Simulation summary

When Fe2Co9Pd (space group P3m1) is calculated with DFT (PBEsol), the a-axis length is 2.499 Å, the lattice parameter c is 24.26 Å, the crystal density is 9.471 g cm⁻³, the mean NN distance is 2.441 Å, the shortest Pd nearest-neighbour distance is 2.499 Å and the maximum first-shell Pd–neighbour separation r_max is 2.659 Å.

We ran r2SCAN meta-GGA on orthorhombic NiZrSi (space group Pnma) and found that its a-axis length is 6.467 Å, its lattice constant b is 3.801 Å, its lattice parameter c is 7.250 Å, its crystal density is 6.633 g cm⁻³ and its mean NN distance is 2.471 Å. Measurements on NiZrSi (Pnma) find a = 6.47, b = 3.815, c = 7.263 Å (quoted from experiment, on the paper's own axes).

We ran rev-vdW-DF2 on In3GaSb4Se4Te8 (space group Pm) and found that its a-axis length is 7.342 Å, its lattice constant b is 4.200 Å, its lattice parameter c is 19.43 Å, its crystal density is 6.282 g cm⁻³, its mean NN distance is 2.884 Å and its lattice parameter β (conventional cell) is 99.23 °.

When monoclinic Au2PtLa (space group C2/c) (under an applied pressure of 4.5 GPa) is calculated with r2SCAN meta-GGA, the a-axis length is 5.274 Å, the lattice constant b is 13.58 Å, the lattice parameter c is 5.279 Å, the crystal density is 14.47 g cm⁻³, the mean NN distance is 2.790 Å and the shortest Pt nearest-neighbour distance is 2.720 Å.

We ran DFT (PBEsol) on orthorhombic La2BaO4 (space group Cmcm) and found that its a-axis length is 3.600 Å, its lattice constant b is 11.93 Å, its lattice parameter c is 11.65 Å, its crystal density is 6.356 g cm⁻³ and its mean NN distance is 2.421 Å.

We ran HSE06 hybrid DFT on monoclinic TiCaGe2O7 (space group C2) ((001) biaxial strain, ε = +1%) and found that its a-axis length is 6.933 Å, its lattice constant b is 8.548 Å, its lattice parameter c is 4.735 Å, its crystal density is 4.162 g cm⁻³, its mean NN distance is 1.805 Å and its shortest O nearest-neighbour distance is 1.723 Å.

We ran r2SCAN meta-GGA on tetragonal MoZr2Mg (space group P4/mmm) (+0.75% [001] uniaxial strain) and found that its a-axis length is 3.434 Å, its lattice parameter c is 7.019 Å, its crystal density is 6.074 g cm⁻³, its mean NN distance is 2.935 Å, its shortest Mo nearest-neighbour distance is 2.869 Å and its maximum first-shell Mo–neighbour separation r_max is 2.869 Å.

We ran r2SCAN+rVV10 on trigonal Sn3Cl4Br2 (space group P-3m1) and found that its a-axis length is 4.350 Å, its lattice parameter c is 16.73 Å, its crystal density is 3.984 g cm⁻³ and its mean NN distance is 2.895 Å.

When rhombohedral NbZr4CN4 (space group R3m) ((0001) biaxial strain, ε = +1.2%) is calculated with r2SCAN meta-GGA, the a-axis length is 3.282 Å, the lattice parameter c is 39.14 Å, the crystal density is 7.177 g cm⁻³, the mean NN distance is 2.287 Å, the shortest Zr nearest-neighbour distance is 2.276 Å and the maximum first-shell Zr–neighbour separation r_max is 2.343 Å.

When CoNiZnO4 (space group Imma) (at 10 GPa) is calculated with DFT (PBEsol), the a-axis length is 5.580 Å, the lattice constant b is 5.611 Å, the lattice parameter c is 8.143 Å, the crystal density is 6.435 g cm⁻³, the mean NN distance is 1.877 Å and the shortest Ni nearest-neighbour distance is 1.892 Å.

We ran r2SCAN meta-GGA on trigonal MnBa3Sb2O6 (space group P-3m1) (under an applied pressure of 6 GPa) and found that its a-axis length is 5.735 Å, its lattice parameter c is 6.857 Å, its crystal density is 6.857 g cm⁻³, its mean NN distance is 2.212 Å, its shortest O nearest-neighbour distance is 2.022 Å and its maximum first-shell O–neighbour separation r_max is 2.106 Å.

We ran HSE06 hybrid DFT on monoclinic ZrHg3Se2Br6 (space group P21/c) and found that its a-axis length is 7.215 Å, its lattice constant b is 7.814 Å, its lattice parameter c is 13.74 Å, its crystal density is 5.702 g cm⁻³, its mean NN distance is 2.586 Å and its lattice parameter β (conventional cell) is 90.27 °. Experiment gives it a = 7.02, c = 13.51 Å (diffraction, on the paper's own axes). Experiment gives ZrHg3Se2Br6 (phase not stated) a density of 6.16 g/cm³ (calculated from lattice parameters, X-ray density).

When orthorhombic CoNbGe (space group Pnma) is calculated with r2SCAN meta-GGA, the a-axis length is 6.312 Å, the lattice constant b is 3.727 Å, the lattice parameter c is 7.099 Å, the crystal density is 8.928 g cm⁻³ and the mean NN distance is 2.441 Å.

When TiNbMoCu (space group Pmmm) (+1.5% biaxial strain in the (001) plane) is calculated with r2SCAN meta-GGA, the a-axis length is 3.282 Å, the lattice constant b is 6.056 Å, the lattice parameter c is 12.68 Å, the crystal density is 7.913 g cm⁻³, the mean NN distance is 2.723 Å and the shortest Ti nearest-neighbour distance is 2.693 Å.

We ran r2SCAN meta-GGA on tetragonal Ga6AuLa (space group P4/mmm) ((001) biaxial strain, ε = +3%) and found that its a-axis length is 4.651 Å, its lattice parameter c is 7.542 Å, its crystal density is 7.675 g cm⁻³, its mean NN distance is 2.678 Å, its shortest La nearest-neighbour distance is 3.370 Å and its maximum first-shell La–neighbour separation r_max is 3.507 Å.

When triclinic FeTeCl7 (space group P1) (under an applied pressure of 4 GPa) is calculated with r2SCAN+D3(BJ), the a-axis length is 6.047 Å, the lattice constant b is 7.841 Å, the lattice parameter c is 9.223 Å, the crystal density is 3.388 g cm⁻³, the mean NN distance is 2.233 Å and the shortest Cl nearest-neighbour distance is 2.116 Å. As measured, FeTeCl7 (P1) has a = 6.539, b = 8.388, c = 9.966 Å (X-ray diffraction, on the paper's own axes).

We ran HSE06 hybrid DFT on orthorhombic ordered Cd0.75Hg0.25Te (space group Fmm2) and found that its a-axis length is 9.279 Å, its lattice constant b is 9.281 Å, its lattice parameter c is 13.13 Å, its crystal density is 6.156 g cm⁻³ and its mean NN distance is 2.842 Å.

When Sr2CuFeO3S (space group P4/nmm) is calculated with DFT (PBEsol), the a-axis length is 3.844 Å, the lattice parameter c is 15.54 Å, the crystal density is 5.420 g cm⁻³ and the mean NN distance is 2.182 Å. Experimentally, Sr2CuFeO3S (P4/nmm) has a = 3.902, c = 15.644 Å (300 K, synchrotron powder X-ray diffraction).

We ran HSE06 hybrid DFT on monoclinic HfCa3Sr3O8 (space group C2/m) (-2% [001] uniaxial strain) and found that its a-axis length is 9.772 Å, its lattice constant b is 9.901 Å, its lattice parameter c is 6.766 Å, its crystal density is 4.833 g cm⁻³, its mean NN distance is 2.284 Å and its shortest Hf nearest-neighbour distance is 2.083 Å.

When LaNiCuSi2 (space group P4/nmm) (+0.5% biaxial strain in the (001) plane) is calculated with r2SCAN meta-GGA, the a-axis length is 4.135 Å, the lattice parameter c is 9.699 Å, the crystal density is 6.354 g cm⁻³, the mean NN distance is 2.540 Å, the shortest Cu nearest-neighbour distance is 2.455 Å and the maximum first-shell Cu–neighbour separation r_max is 2.455 Å.

When orthorhombic PbMgNaCs (space group Ama2) is calculated with r2SCAN meta-GGA, the a-axis length is 6.718 Å, the lattice constant b is 9.058 Å, the lattice parameter c is 10.99 Å, the crystal density is 3.846 g cm⁻³, the mean NN distance is 3.240 Å and the shortest Pb nearest-neighbour distance is 2.831 Å.

We ran r2SCAN meta-GGA on monoclinic Ti2Hf2C3 (space group C2/m) and found that its a-axis length is 10.70 Å, its lattice constant b is 3.221 Å, its lattice parameter c is 5.430 Å, its crystal density is 8.918 g cm⁻³, its mean NN distance is 2.167 Å and its lattice parameter β (conventional cell) is 103.5 °.

We ran r2SCAN meta-GGA on Ag5FCl4 (space group I4/mmm) and found that its a-axis length is 8.997 Å, its lattice parameter c is 5.266 Å, its crystal density is 5.455 g cm⁻³ and its mean NN distance is 2.536 Å.

We ran rev-vdW-DF2 on hexagonal VMo3S8 (space group P-6m2) ((0001) biaxial strain, ε = -0.75%) and found that its a-axis length is 3.142 Å, its lattice parameter c is 24.48 Å, its crystal density is 4.723 g cm⁻³, its mean NN distance is 2.389 Å, its shortest S nearest-neighbour distance is 2.346 Å and its maximum first-shell S–neighbour separation r_max is 2.404 Å.

We ran r2SCAN meta-GGA on monoclinic PdCo4Mn (space group P2/m) and found that its a-axis length is 4.389 Å, its lattice constant b is 2.641 Å, its lattice parameter c is 6.303 Å, its crystal density is 9.033 g cm⁻³, its mean NN distance is 2.469 Å and its lattice parameter β (conventional cell) is 92.39 °.

When monoclinic CuGe2As3 (space group Cc) (under an applied pressure of 1 GPa) is calculated with r2SCAN meta-GGA, the a-axis length is 6.815 Å, the lattice constant b is 11.84 Å, the lattice parameter c is 6.832 Å, the crystal density is 5.534 g cm⁻³, the mean NN distance is 2.362 Å and the shortest Cu nearest-neighbour distance is 2.329 Å.

When monoclinic PdAg3PtNb (space group Pm) (Pm-type ordering) is calculated with r2SCAN meta-GGA, the a-axis length is 3.993 Å, the lattice constant b is 3.806 Å, the lattice parameter c is 6.795 Å, the crystal density is 12.07 g cm⁻³ and the mean NN distance is 2.748 Å.

When C2ZnN2Se2 (space group C2/m) (at 0.5 GPa) is calculated with HSE06+D3, the a-axis length is 12.46 Å, the lattice constant b is 3.683 Å, the lattice parameter c is 5.759 Å, the crystal density is 3.467 g cm⁻³ and the mean NN distance is 1.553 Å.

When orthorhombic PdNb5TiTa (space group Immm) (-1.2% [100] uniaxial strain) is calculated with r2SCAN meta-GGA, the a-axis length is 6.400 Å, the lattice constant b is 6.550 Å, the lattice parameter c is 6.596 Å, the crystal density is 9.605 g cm⁻³, the mean NN distance is 2.822 Å and the shortest Pd nearest-neighbour distance is 2.822 Å.

We ran r2SCAN meta-GGA on orthorhombic Ni3Pt2Co2 (space group Cmmm) and found that its a-axis length is 3.849 Å, its lattice constant b is 17.21 Å, its lattice parameter c is 2.609 Å, its crystal density is 13.14 g cm⁻³ and its mean NN distance is 2.418 Å.

When trigonal V3TaTi2C4 (space group P-3m1) (under an applied pressure of 16 GPa) is calculated with r2SCAN meta-GGA, the a-axis length is 2.973 Å, the lattice parameter c is 14.15 Å, the crystal density is 7.322 g cm⁻³, the mean NN distance is 2.029 Å, the shortest Ta nearest-neighbour distance is 2.192 Å and the maximum first-shell Ta–neighbour separation r_max is 2.192 Å.

We ran rVV10 on C6H9N3S2 (space group P21) (at 1.5 GPa) and found that its a-axis length is 5.860 Å, its lattice constant b is 6.787 Å, its lattice parameter c is 10.11 Å, its crystal density is 1.546 g cm⁻³, its mean NN distance is 1.184 Å and its shortest C nearest-neighbour distance is 1.084 Å.